HSE06 run on Sr3MgSi2O8 (space group C2/c) finished: theoretical band gap = 6.64 eV [experiment: Sr3MgSi2O8 (monoclinic P21/a, P21/c): band gap = 5.96 eV (powder, diffuse reflectance spectroscopy)]
RPA on RPBE's orbitals, for r²SCAN's lowest face run on Nowotny–Juza LiZnP finished: surface energy by the RPA = 0.74 J/m²
r2SCAN run on LaNi3B (space group Imma) finished: surface energy of the lowest termination of the easiest face at the B-rich limit = 1.15 J/m²
r²SCAN+rVV10 run on BeSiSb2 (space group I-42d), (102) face finished: surface energy = 0.98 J/m²